Calculated properties

Formula, Symmetry, System, Method, Remark, Result, measured
Ca2CrWO6, P21/c, -, r2SCAN+U, the magnetic order is undecided, magnetic moment 0.20 μB per atom, -
HfPt6Pb, No. 123, -, r2SCAN, -, density 19.38 g/cm³; energy above competing phases 16 meV/atom; cohesive energy 6.07 eV/atom; states at Fermi level 0.22 per eV per atom, -
CuZn2GaTe4, No. 121, (110) facet, r2SCAN+rVV10, -, surface energy 0.47 J/m², -
CaSc2O4, No. 63, (130) facet, r2SCAN, -, ionization energy 4.88 eV, -
Ge2Se3, No. 166, -, HSE06+D3, -, density 6.08 g/cm³; energy above competing phases 68 meV/atom, -
EuAu2Hg, No. 63, (110) facet, r2SCAN, -, work function 4.13 eV, -
Na2Pb2S3, No. 12, -, r2SCAN+rVV10, -, volume 27.9 Å³ per atom, -
Ba6PtTi5O18, No. 156, -, r2SCAN+rVV10, -, formation energy -3.21 eV per atom, -
HfMnGe, No. 189, -, r2SCAN, -, density 10.24 g/cm³; energy above competing phases -130 meV/atom; cohesive energy 5.15 eV/atom; states at Fermi level 0.39 per eV per atom, -
Sr16Cu7NiO28, No. 1, -, r2SCAN+U, -, density 5.42 g/cm³, -
RbNbOI4, C2, -, r2SCAN, -, shear modulus 7 GPa; Young's modulus 17 GPa, -
Ba3SrTa2O9, No. 194, -, r2SCAN, -, formation energy -3.26 eV per atom, -
Eu3V2O7, No. 139, -, r2SCAN, -, volume 12.2 Å³ per atom, -
BeGeN2, No. 33, Co interstitial (Co_{i}), "the study of a defect (r2SCAN, against HSE06's band edges)", -, "defect's formation energy in mid-gap, under the growth that favours it 5.87 eV; interstitial's formation energy in mid-gap, from its element 5.66 eV", -
AlGeSe, No. 166, -, r2SCAN+rVV10, -, shear modulus 23 GPa; Young's modulus 57 GPa, -
orthorhombic InS, -, -, r2SCAN+rVV10, -, formation energy -0.71 eV per atom, formation enthalpy = -33 kcal/mol (298 K)
Ag2CdGeTeSe3, No. 1, -, r2SCAN+rVV10, -, density 5.89 g/cm³; energy above competing phases 28 meV/atom; cohesive energy 3.08 eV/atom, -
CuIn7Ga8Sb16, No. 121, -, r2SCAN+rVV10, -, bulk modulus 51 GPa, -
ZnBe3Se4, No. 121, -, r2SCAN, -, volume 18.5 Å³ per atom, -
KLaGeSe4, No. 4, -, r2SCAN+rVV10, -, volume 29.4 Å³ per atom, -
diamond cubic Si, -, In at a substitutional site (In_{Si}), "r2SCAN, against HSE06's band edges", -, "defect's acceptor level, above the valence-band top 0.24 eV; defect's deepest level, from the nearer band edge 0.24 eV", -
Hg, No. 221, -, r2SCAN, -, volume 27.2 Å³ per atom, Hg (P21/c): volume = 45.13 Å³/atom (diffraction)
Ba3Pd2Bi7, No. 65, -, r2SCAN+rVV10, -, shear modulus 13 GPa; Young's modulus 36 GPa, -
BaIn6, No. 125, -, r2SCAN, -, volume 29.9 Å³ per atom, -